When TaTiAl6 intermetallic (Cmmm) is calculated with PBEsol, the longitudinal wave speed cL in a polycrystal is 7.097 km s⁻¹, the S-wave velocity of the polycrystalline material is 4.434 km s⁻¹ and the Debye temperature from elastic constants is 582.1 K.
When NaAu2Sb (sodium gold antimonide) (Fm-3m) is calculated with SevenNet-l3i5 (machine-learned potential), the longitudinal wave speed cL in a polycrystal is 2.459 km s⁻¹, the S-wave velocity of the polycrystalline material is 0.576 km s⁻¹ and the Debye temperature from elastic constants is 70.95 K.
When cubic dimagnesium germanide is calculated with PET-OMAD-S (machine-learned potential), the longitudinal wave speed cL in a polycrystal is 5.526 km s⁻¹, the S-wave velocity of the polycrystalline material is 3.357 km s⁻¹ and the Debye temperature from elastic constants is 397.6 K. As measured, it has a Debye temperature of 492 K (from elastic constants measured by sound velocities at 80-300 K).
When In4AsN3 (P-43m) is calculated with PET-OMAD-S (machine-learned potential), the longitudinal wave speed cL in a polycrystal is 4.722 km s⁻¹, the S-wave velocity of the polycrystalline material is 2.280 km s⁻¹ and the Debye temperature from elastic constants is 289.8 K.
We ran PBEsol on NbV2B6 (niobium vanadium boride) (R-3m) and found that its longitudinal wave speed cL in a polycrystal is 10.22 km s⁻¹, its S-wave velocity of the polycrystalline material is 6.337 km s⁻¹ and its Debye temperature from elastic constants is 1031 K.
When ZnO (F-43m) (-4.5% uniaxial strain along [111]) is calculated with PBEsol, the longitudinal wave speed cL in a polycrystal is 5.905 km s⁻¹, the S-wave velocity of the polycrystalline material is 2.519 km s⁻¹ and the Debye temperature from elastic constants is 374.9 K. Experimentally, unstrained ZnO (P63mc) has a transverse speed of sound of 2945 m/s (single crystal, thickness shear mode) and a Debye temperature of 440 K (calorimetric, adiabatic calorimetry below 20 K). Experimentally, unstrained ZnO (hexagonal, point group 6mm, P63mc) has a longitudinal speed of sound of 6400 m/s (single crystal, extensional mode).
We ran PBEsol on half-Heusler HfNiSn (F-43m) and found that its longitudinal wave speed cL in a polycrystal is 4.852 km s⁻¹, its S-wave velocity of the polycrystalline material is 2.801 km s⁻¹ and its Debye temperature from elastic constants is 351.3 K.
When Al4AsN3 (P-43m) is calculated with PBEsol, the longitudinal wave speed cL in a polycrystal is 8.160 km s⁻¹, the S-wave velocity of the polycrystalline material is 4.381 km s⁻¹ and the Debye temperature from elastic constants is 619.1 K.
We ran PBEsol on ordered Al0.25In0.75Sb (P-43m) and found that its longitudinal wave speed cL in a polycrystal is 3.701 km s⁻¹, its S-wave velocity of the polycrystalline material is 2.018 km s⁻¹ and its Debye temperature from elastic constants is 208.5 K.
We ran PET-OMAD-S (machine-learned potential) on c-boron nitride (10 GPa) and found that its longitudinal wave speed cL in a polycrystal is 15.51 km s⁻¹, its S-wave velocity of the polycrystalline material is 9.825 km s⁻¹ and its Debye temperature from elastic constants is 1801 K. In the lab, BN (cubic, F-43m) at ambient pressure shows a longitudinal speed of sound of 16365 m/s (polycrystal, sintered single-phase compact). In the lab, BN (zinc blende, F-43m) at ambient pressure shows a transverse speed of sound of 10780 m/s, or 10.78 km/s (average calculated from measured elastic moduli). In the lab, BN (zincblende, F-43m) at ambient pressure shows a Debye temperature of 1700 K (derived from infrared spectrum, infrared spectroscopy).
We ran PET-OMAD-S (machine-learned potential) on alpha-CsCl (Pm-3m) (at 6 GPa) and found that its longitudinal wave speed cL in a polycrystal is 3.898 km s⁻¹, its S-wave velocity of the polycrystalline material is 2.127 km s⁻¹ and its Debye temperature from elastic constants is 233.9 K. As measured, CsCl (CsCl type, Pm-3m) at ambient pressure has a longitudinal speed of sound of 2.809 km/s (298 K, Hill average from single-crystal constants, ultrasonic pulse) and a transverse speed of sound of 1.594 km/s (286 K, Hill average from single-crystal constants, ultrasonic pulse). As measured, CsCl (Pm-3m) at ambient pressure has a Debye temperature of 175 K (from measurements near half the Debye temperature).
When ScNi intermetallic (Pm-3m) (12 GPa) is calculated with PET-OMAD-S (machine-learned potential), the longitudinal wave speed cL in a polycrystal is 6.103 km s⁻¹, the S-wave velocity of the polycrystalline material is 2.976 km s⁻¹ and the Debye temperature from elastic constants is 414.1 K.
We ran PET-OMAD-S (machine-learned potential) on B2 RhZn and found that its longitudinal wave speed cL in a polycrystal is 5.289 km s⁻¹, its S-wave velocity of the polycrystalline material is 2.764 km s⁻¹ and its Debye temperature from elastic constants is 390.4 K.
When L21 MgNi2Sn is calculated with PET-OMAD-S (machine-learned potential), the longitudinal wave speed cL in a polycrystal is 4.931 km s⁻¹, the S-wave velocity of the polycrystalline material is 2.535 km s⁻¹ and the Debye temperature from elastic constants is 349.5 K.
When rock-salt lead(II) selenide is calculated with PBEsol, the longitudinal wave speed cL in a polycrystal is 3.337 km s⁻¹, the S-wave velocity of the polycrystalline material is 1.878 km s⁻¹ and the Debye temperature from elastic constants is 203.7 K. When PbSe (Fm-3m) is measured, the longitudinal speed of sound is 3220 m/s (NaCl type), the transverse speed of sound is 1750 m/s (300 K, ultrasonic pulse-echo) and the Debye temperature is 138 K (200 K, calorimetric).
When potassium hydride (Fm-3m) is calculated with PBEsol, the longitudinal wave speed cL in a polycrystal is 4.425 km s⁻¹, the S-wave velocity of the polycrystalline material is 2.712 km s⁻¹ and the Debye temperature from elastic constants is 318.1 K.